Computed values

[DFT (PBEsol)] trigonal HfSn2S4Se2 in P-3m1, No. 164: electron effective mass = 0.43 m₀
[v2-sregTM] tetragonal CrSn2O6 in P4_2/mnm, No. 136, ε_[110] = -1.6%, uniaxial: net magnetization = 0.22 μB per atom
[WC] rhombohedral GeSb3 in R-3m, No. 166: N(E) within ~0.2 eV of EF = 0.407 states/eV per atom
[r2SCAN meta-GGA] Ba2BiAsO2Te3 in Cm (remark: doubtful): electron effective mass = 0.40 m₀
[DFT-LDA] delafossite CuInO2 in R-3m, No. 166, ε_[1-100] = -1%, uniaxial: strain energy per atom = 0.547 meV atom⁻¹, σ_uniaxial (tensile > 0) = -1.309 GPa
[DFT-LDA] orthorhombic Nb3B4 in Immm, No. 71, +4.5% [010]/[100] shear strain: N(E) within ~0.2 eV of EF = 0.297 states/eV per atom
[r2SCAN meta-GGA] Rb3KIn4Bi4H4 in R3m, on the lattice of Rb3KIn4Sb4H4 (remark: doubtful): reciprocal of the direction-averaged inverse hole effective mass = 0.153 m₀
[r2SCAN+D3(BJ)] CO2-I, ε_[110] = -1.5%, uniaxial: electron effective mass = 0.70 m₀
[SOGGA11] Rh4CuAl5 in P4/mmm, +2.4% biaxial strain in the (001) plane, other dimensions held: strain energy per atom = 17.17 meV atom⁻¹, average in-plane stress (σxx + σyy)/2 (tensile > 0) = 8.432 GPa
[r2SCAN+D3(BJ)] triclinic C6H10BrNPbS2 in P-1, No. 2 (remark: doubtful): reciprocal of the direction-averaged inverse hole effective mass = 2.329 m₀
[MACE-MPA-0 (machine-learned potential)] monoclinic HfMoZr4N6 in Pm, No. 6, ε_[001] = +1.2%, uniaxial: V/N = 11.9 A^3/atom
[r2SCAN meta-GGA] monoclinic In4AlN3As2 in Cm, No. 8, +2% strain along the [010] axis, no transverse cell relaxation: N(E) within ~0.2 eV of EF = 0.057 states/eV per atom, strain energy per atom = 3.736 meV atom⁻¹, σ_uniaxial (tensile > 0) = 3.215 GPa
[DFT (PBEsol)] orthorhombic Hg5Se4Te in Immm, No. 71, keeping the Sn5Se4Te lattice: calculated Eg = 0.00 eV
[HSE06 hybrid DFT] Sn2Ti2S3Te5 in P3m1: N(E) within ~0.4 eV of EF = 0.353 states/eV per atom
[DFT (PBEsol)] cubic GeZrO3 in Pm-3m, No. 221: V/N = 13.6 A^3/atom
[HSE06 hybrid DFT] tetragonal Ga2AlP2As in I4/mmm, No. 139: calculated Eg = 0.00 eV
[HSE06+D3] trigonal HfZrTiSe6 in P312, No. 149, (0001) plane strained biaxially by +1%: calculated Eg = 0.84 eV
[mBJ] NaNCO in R3m: reciprocal of the direction-averaged inverse hole effective mass = 3.617 m₀
[MACE-MPA-0 (machine-learned potential)] tetragonal ScZrBi in I4/mmm, No. 139, (110) plane strained biaxially by -1.5%: strain energy per atom = 5.871 meV atom⁻¹, average in-plane stress (σxx + σyy)/2 (tensile > 0) = -2.651 GPa
[r2SCAN meta-GGA] orthorhombic Hf3NiN in Cmcm, No. 63: B0 = 184 GPa
[OFR2] hexagonal VIrSi in P-62m, No. 189: N(E) within ~0.2 eV of EF = 0.738 states/eV per atom, near-EF spin polarization = 45.26 %, maximum local spin moment = 1.382 Bohr magnetons
[HSE06 hybrid DFT] PuAl3 in Pm-3m, +1.5% biaxial strain in the (001) plane: N(E) within ~0.4 eV of EF = 0.542 states/eV per atom
[r2SCAN+rVV10] tetragonal Fe5Si in P4/mmm, No. 123: formation enthalpy = -0.11 eV atom⁻¹
[r2SCAN meta-GGA] monoclinic MoCrSb4 in Cm, No. 8, (001) plane strained biaxially by +1.2%: longest Cr bond length in the first coordination shell = 3.054 Å, strain perpendicular to the (001) plane = -0.754 %
[DFT (PBEsol)] HfTaV2C4 in C2/m, +3% uniaxial strain along [100] (remark: doubtful: the average over energy may be far from the value at the Fermi level itself, and can even change the other way): N(E) within ~0.2 eV of EF = 0.401 states/eV per atom
[MACE-MPA-0 (machine-learned potential)] Mo3Se2S2 in C2/m: formation enthalpy = -0.50 eV atom⁻¹
[DFT (PBEsol)] tetragonal Mg4Sc6HfZr in I4/mmm, No. 139: V/N = 22.8 A^3/atom
[r2SCAN meta-GGA] tetragonal Nb2Ga in I4/mmm, No. 139: elastic tensor component C13 = 113.4 GPa, elastic tensor component C33 = 276.4 GPa, elastic tensor component C44 = 57.93 GPa, polycrystalline Poisson's ratio ν (Hill average) = 0.325, longitudinal wave velocity of the polycrystalline aggregate = 5.573 km s⁻¹, speed of sound (shear waves, polycrystal) = 2.839 km s⁻¹
[MACE-MPA-0 (machine-learned potential)] rock-salt ThS: G_Hill = 44.62 GPa, VRH Young's modulus = 118.5 GPa, elastic tensor component C11 = 264.9 GPa, elastic tensor component C12 = 38.98 GPa, elastic tensor component C44 = 21.16 GPa, polycrystalline Poisson's ratio ν (Hill average) = 0.327
[HSE06 hybrid DFT] tetragonal SrAu3Ge in P4/nmm, No. 129: V/N = 22.4 A^3/atom [measured: volume 21.52 Å³/atom (110 K, diffraction)]
[DFT-LDA] cubic ScOs2 in Fd-3m, No. 227: B0 = 264 GPa
[MS-B86bl] orthorhombic Au2CuAlTe4 in Aem2, No. 39 (remark: doubtful: it includes the strain energy of another functional's geometry): formation enthalpy = -0.18 eV atom⁻¹